Computed values

Crystal	Space group	System	Theory	Remark	Result	experiment
PtGeTe	P213, #198	-	DFT (r2SCAN)	-	bulk modulus 121 GPa	-
Ga4SbAs3	P-43m, #215	-	DFT (r2SCAN)	-	formation energy -0.37 eV/atom	-
(111) Fe5Pt3 surface	Cmmm, #65	-	DFT (r2SCAN)	-	surface energy 2.08 J/m2	-
BaSc2(SeO3)4	P-1, #2	-	diffusion Monte Carlo on cohesion (with LDA's fixed nodes)	-	cohesive energy by diffusion Monte Carlo 4.68 eV per atom	-
Ni5GeO4(BO3)2	Pmc21, #26	-	r2SCAN+U	-	shear modulus 79 GPa; Young's modulus 206 GPa	-
Zr2Co2Zn	P4/mbm, #127	-	DFT (r2SCAN)	-	density 7.50 g/cm³; energy above competing phases 86 meV/atom; cohesive energy 4.67 eV/atom; states at Fermi level 0.59 per eV per atom	-
Sb4S5Cl2	Pnma, #62	-	r2SCAN+rVV10	-	density 4.19 g/cm³; energy above competing phases 0 meV/atom; cohesive energy 3.17 eV/atom	-
LuAuGe	P63mc, #186	-	DFT (r2SCAN)	-	volume 19.9 Å³/atom	volume = 19.68 Å³/atom (diffraction)
ScAl2CON	R3m, #160	-	DFT (r2SCAN)	-	shear modulus 133 GPa; Young's modulus 324 GPa	-
Sc4Pt7Si2	Pbam, #55	-	DFT (r2SCAN)	-	formation energy -1.26 eV/atom	-
(210) L21 Fe2MnAl surface	-	-	DFT (r2SCAN)	-	surface energy 1.85 J/m2	-
InGaSeS	P-3m1	-	hybrid DFT (HSE06)	-	computed least direct gap 2.08 eV; computed band gap with spin-orbit coupling 2.07 eV; density 4.34 g/cm³; energy above competing phases 41 meV/atom	-
antimony pentoxide	C2/c, #15	-	hybrid DFT (HSE06)	-	computed least direct gap 2.36 eV	-
Ra3Y4O9	R32, #155	-	r2SCAN+rVV10	-	bulk modulus 110 GPa	-
C2H6S2	P21/c, #14	-	r2SCAN+D4	-	shear modulus 4 GPa; Young's modulus 9 GPa	-
SrLaMnSbO6	Pc, #7	-	DFT (r2SCAN)	-	formation energy -2.64 eV/atom	-
potassium nickel phosphate	Pna21, #33	-	r2SCAN+U	-	density 3.26 g/cm³; energy above competing phases 28 meV/atom	-
PdSn	Pnma	-	DFT (r2SCAN)	-	density 9.60 g/cm³; energy above competing phases -45 meV/atom; cohesive energy 4.16 eV/atom; states at Fermi level 0.24 per eV per atom	-
Sr2CaP4	Fdd2, #43	-	the learned potential PET-MAD (at r2SCAN's structures)	-	formation energy by a learned potential -1.133 eV per atom; height above the mixture of other formulas by a learned potential 14 meV per atom; pressure by a learned potential at DFT's cell 0.1 GPa	-
calcium zinc oxysulfide	P63mc, #186	-	DFT (r2SCAN)	-	volume 17.3 Å³/atom	-
BiInS3	P21/m, #11	-	G₀W₀@HSE06	-	least direct gap by G0W0 from HSE06 2.09 eV; excess of the least direct gap over the band gap by G0W0 from HSE06 0.15 eV	BiInS3 (Pnma): band gap = 1.3 eV (film, 500 nm, optical absorption)
Ba5Nb4O15	P-3m1, #164	-	DFT (r2SCAN)	-	bulk modulus 122 GPa	-
BaCdPF	P4/nmm, #129	-	AMSET (on r2SCAN's bands)	-	mobility of electrons in the cell 67.5 cm²/(V s); mobility of holes in the cell 15.0 cm²/(V s)	-
NdTe2	P4/nmm	-	r2SCAN+rVV10	4f moments left out	magnetic moment 0.00 μB/atom	-
OsSbS	P21/c, #14	-	hybrid DFT (HSE06)	-	computed least direct gap 2.06 eV; computed band gap with spin-orbit coupling 1.83 eV	band gap = 1.2 eV (powder, 300 K, handbook value), band gap = 1.2 eV (thermal gap, from data above 700 K, resistivity vs temperature)
U3Co2Si7	Cmmm, #65	-	DFT (r2SCAN)	-	density 8.69 g/cm³; energy above competing phases -2 meV/atom; cohesive energy 5.38 eV/atom; states at Fermi level 0.51 per eV per atom	-
HfNb2H4	I41/a, #88	-	DFT (PBEsol)	-	bulk modulus 172 GPa	-
barium trisulfide	P-421m, #113	-	DFT (r2SCAN)	-	density 3.85 g/cm³; energy above competing phases -28 meV/atom; cohesive energy 4.01 eV/atom	density = 3.94 g/cm³
RaAlSi5O2N7	P1, #1	-	hybrid DFT (HSE06)	-	computed band gap 5.13 eV	-
cubic lithium bismuthide	-	-	DFT (r2SCAN)	-	bulk modulus 30 GPa	-
ditantalum silicide	I4/mcm, #140	non-spin-polarized	DFT (r2SCAN)	-	density 13.49 g/cm³; cohesive energy 7.47 eV/atom; states at Fermi level 0.475 per eV per atom	Ta2Si (I4/mcm): density = 13.554 g/cm³ (X-ray)
Be2PN3	Cmc21, #36	-	derived from diffusion Monte Carlo on cohesion (with LDA's fixed nodes) and from the RPA on formation and cohesion (on r2SCAN's orbitals)	-	shortfall of the RPA's cohesive energy 0.20 eV per atom	-